DFT results

## tungsten molybdenum telluride (WMo2Te6) in P-6m2
rev-vdW-DF2 results
volume per atom: 26 Å³ per atom

## FrRb2SbTe4 in I-42m
DFT-r2SCAN results
volume per atom: 46 Å³ per atom

## CdPt5Pd2 in I4/mmm
LDA+SOC results
volume per atom: 15 Å³ per atom

## HfZr3Zn8 intermetallic in P3m1
MACE-MPA-0 (machine-learned potential) results
volume per atom: 17 Å³ per atom

## marcasite-type cobalt dinitride
DFT-PBEsol results
volume per atom: 8 Å³ per atom

## Ti3Ag3Au in Cmmm, -2.4% biaxial strain in the (010) plane
DFT-r2SCAN results
volume per atom: 17 Å³ per atom

## Zr8W intermetallic in I4/mmm, ε_biax = +0.5% in the (001) plane
DFT-PBEsol results
volume per atom: 21 Å³ per atom

## HgGeH6 in Fm-3m
DFT-PBEsol results
volume per atom: 12 Å³ per atom

## Mg4IrAuIn2 intermetallic in P-6m2
MACE-MPA-0 (machine-learned potential) results
volume per atom: 20 Å³ per atom

## La3Au3Al4Ga2 intermetallic in Cm
PET-OMat-S (machine-learned potential) results
volume per atom: 23 Å³ per atom

## CeCoSi in P4/nmm
CHGNet 0.3.0 (machine-learned potential) results
volume per atom: 18 Å³ per atom

## Sn3GeSi10 in R3m
SevenNet-l3i5 (machine-learned potential) results
volume per atom: 24 Å³ per atom

## FeOI in P2/c
rVV10 results
volume per atom: 21 Å³ per atom

## ErTi2Ga4 in I4/mmm, +0.5% biaxial strain in the (001) plane
SevenNet-0 (machine-learned potential) results
volume per atom: 18 Å³ per atom
lab value: unstrained ErTi2Ga4 (I4/mmm): volume 17.57 Å³/atom (diffraction)

## L12 Fe3Pt
OFR2 results
volume per atom: 13 Å³ per atom
lab value: volume 12.97 Å³/atom (diffraction)

## cobalt palladium platinum telluride (CoPd2PtTe6) in R-3, under 1.5 GPa
HSE12s results
volume per atom: 22 Å³ per atom